Computed values

WC gives In6P3NSb2 (P3m1, No. 156) a density of states within about 0.4 eV of the Fermi level of 0.110 states/eV per atom. r2SCAN predicts that W4Ta3Mo9 (Pm-3m) (+1.6% biaxial strain in the (110) plane) has a density of states within about 0.4 eV of the Fermi level of 0.435 states/eV per atom, an energy relative to the unstrained cell of 9.895 meV/atom and a mean in-plane stress, positive in tension of 6.538 GPa. SCAN+rVV10 predicts that Ni7Ta (C2/m, No. 12) (spin polarisation off) has a density of states within about 0.4 eV of the Fermi level of 1.340 states/eV per atom. HSE06 predicts that La2MnPt3As4 (P-4m2) (spins alternating (100) planes) has a density of states within about 0.4 eV of the Fermi level of 0.241 states/eV per atom and a largest spin moment on one atom of 4.249 μB. BEEF-vdW predicts that AlPtSr (P213, No. 198) (lattice fixed to that of SrPtGa) has a density of states within about 0.4 eV of the Fermi level of 0.518 states/eV per atom. HSE12s predicts that Cu7Ni5 (Cmmm, No. 65) has a density of states within about 0.4 eV of the Fermi level of 0.238 states/eV per atom, a spin polarisation near the Fermi level of -9.44 % and a largest spin moment on one atom of 1.036 μB. r2SCAN+SOC gives Y4BSeS2 (P2/m, No. 10) a density of states within about 0.4 eV of the Fermi level of 0.276 states/eV per atom. r2SCAN predicts that VTi3Si2N2 (P-3m1, No. 164) (lattice fixed to that of Ti3VAl2N2) has a density of states within about 0.4 eV of the Fermi level of 0.553 states/eV per atom. Experiment gives unstrained Ga5Mn2 (P4/mbm) an ordered moment of 1.777 μB (for Mn, neutron diffraction). r2SCAN gives Ga5Mn2 (P4/mbm, No. 127) (-4.5% biaxial strain parallel to (001)) a density of states within about 0.4 eV of the Fermi level of 0.336 states/eV per atom, a spin polarisation near the Fermi level of 3.06 %, a largest spin moment on one atom of 2.778 μB, an energy relative to the unstrained cell of 50.05 meV/atom and a mean in-plane stress, positive in tension of -13.11 GPa. MS2 predicts that Fe2Rh3Ge (P-3m1) has a density of states within about 0.4 eV of the Fermi level of 0.758 states/eV per atom, a spin polarisation near the Fermi level of -53.79 % and a largest spin moment on one atom of 3.145 μB. r2SCAN gives Ga3Ta5 (I4/mcm, No. 140) (+1.6% biaxial strain parallel to (110)) a density of states within about 0.4 eV of the Fermi level of 0.552 states/eV per atom and a mean in-plane stress, positive in tension of 5.742 GPa. PBEsol predicts that Cu4CdCaO6 (Pmm2, No. 25) (+0.5% biaxial strain parallel to (001)) has a density of states within about 0.4 eV of the Fermi level of 0.292 states/eV per atom, an energy relative to the unstrained cell of 0.274 meV/atom and a mean in-plane stress, positive in tension of 0.790 GPa. PBEsol gives Zn2Ni9Fe (P4/mmm, No. 123) a density of states within about 0.4 eV of the Fermi level of 1.061 states/eV per atom, a spin polarisation near the Fermi level of -33.44 % and a largest spin moment on one atom of 2.638 μB. r2SCAN gives CoIr9Ru2 (P4/mmm, No. 123) a density of states within about 0.4 eV of the Fermi level of 0.924 states/eV per atom, a spin polarisation near the Fermi level of -2.61 % and a largest spin moment on one atom of 1.990 μB. HSE06 predicts that VWTa2Se8 (P3m1, No. 156) (remark: doubtful) has a density of states within about 0.4 eV of the Fermi level of 0.284 states/eV per atom and a spin polarisation near the Fermi level of 4.48 %. HSE06 predicts that Ge3Si2C (P3m1, No. 156) (+1.5% uniaxial deformation along [0001]) has a density of states within about 0.4 eV of the Fermi level of 0.064 states/eV per atom.